Benchmark for Cs2Cr(NO3)5 (P3221)

Volume: experiment: 15.23 Å³/atom (diffraction) | calculated: r²SCAN+U 15.61 Å³/atom